Calculated properties

At the r²SCAN level, beta-tin-type InSb (space group I-4m2) shows a volume of 28 Å³ per atom. In experiments on InSb (F-43m), the volume is 33.98 Å³/atom (diffraction).
At the r²SCAN+rVV10 level, TiN shows a volume of 9 Å³ per atom. Experimentally, TiN (Fm-3m) has a volume of 9.49 Å³/atom (diffraction).
At the PBEsol level, tetragonal ThPd2Si2 (space group #139) ((001) biaxial strain, ε = +0.8%) shows a volume of 18 Å³ per atom.
According to PBE, monoclinic GaAl2BP4 (space group #6) has a volume of 18 Å³ per atom.
At the PBE level, monoclinic ScGa3Al2N6 (space group #8) shows a volume of 12 Å³ per atom.
At the PBE level, monoclinic Sn3Ge3N8 (space group #5) shows a volume of 13 Å³ per atom.
According to SevenNet-l3i5 (machine-learned potential), rhombohedral InGaPSb (space group #160) (uniaxially strained by +2.25% along [0001]) has a volume of 28 Å³ per atom.
At the PBEsol level, monoclinic Mo2NbCN2 (space group #6) ((001) biaxial strain, ε = -1.2%) shows a volume of 11 Å³ per atom.
According to SCAN, InN ((0001) biaxial strain, ε = +2.4%) has a volume of 16 Å³ per atom. When unstrained InN (P63mc) is measured, the volume is 15.39 Å³/atom (diffraction).
At the EAM (force field) level, orthorhombic MgAg2 (space group #71) (uniaxially strained by -1.5% along [001]) (remark: doubtful: it relaxed to a cell whose proportions differ from the given one's by over 8%) shows a volume of 19 Å³ per atom.
At the PBEsol level, orthorhombic MnFe2Pd4Ni5 (space group #25) ((001) biaxial strain, ε = +1%) shows a volume of 12 Å³ per atom.
According to EAM (force field), tetragonal CoNiCu (space group #107) (uniaxially strained by -0.5% along [110]) has a volume of 11 Å³ per atom.
At the SevenNet-l3i5 (machine-learned potential) level, monoclinic GaAlO3 (space group #8) ((100) biaxial strain, ε = -1%) shows a volume of 10 Å³ per atom.
According to LDA, rhombohedral In2SeS (space group #160) has a volume of 26 Å³ per atom.
At the r²SCAN level, cubic TaCo (space group #221) shows a volume of 15 Å³ per atom.
At the GFN1-xTB (tight binding) level, monoclinic Ga3InN4 (space group #8) shows a volume of 14 Å³ per atom.